{"compound": "tetragonal Zn3As2 (zinc arsenide)", "space_group": "P42/nmc", "method": "HSE06 hybrid DFT", "calculated minimum direct band gap [eV]": 0.70, "crystal density [g/cc]": 5.58, "E_compound − E_competing phases [meV atom⁻¹]": 16, "measured": "Zn3As2 (I41/acd): band gap = 1.0 eV; Zn3As2 (phase not stated): density = 5.53 g/cm³ (300 K)"}
{"compound": "NaFeVO4", "space_group": "Pc", "method": "r2SCAN+U", "calculated minimum direct band gap [eV]": 1.38}
{"compound": "tetragonal Ca2RuH4", "space_group": "P42/mnm", "method": "r2SCANh", "calculated minimum direct band gap [eV]": 1.84, "crystal density [g/cc]": 3.50, "E_compound − E_competing phases [meV atom⁻¹]": 48}
{"compound": "triclinic LiFe3O5", "space_group": "P1", "method": "HSE06 hybrid DFT", "calculated minimum direct band gap [eV]": 4.00}
{"compound": "rock-salt magnesium selenide", "space_group": "Fm-3m", "method": "r2SCANh", "calculated minimum direct band gap [eV]": 3.99, "crystal density [g/cc]": 4.20, "measured": "density = 4.27 g/cm³ (halite type); MgSe (zinc blende, F-43m): band gap = 4.05 eV (300 K)"}
{"compound": "rhombohedral LuAsO3", "space_group": "R3c", "method": "HSE06 hybrid DFT", "calculated minimum direct band gap [eV]": 3.64, "crystal density [g/cc]": 7.37}
{"compound": "monoclinic LiLaSiO4 (lithium lanthanum orthosilicate)", "space_group": "Cc", "method": "HSE06 hybrid DFT", "calculated minimum direct band gap [eV]": 7.09}
{"compound": "rhombohedral NaBiF6 (sodium hexafluorobismuthate)", "space_group": "R-3", "method": "HSE06 hybrid DFT", "calculated minimum direct band gap [eV]": 5.33}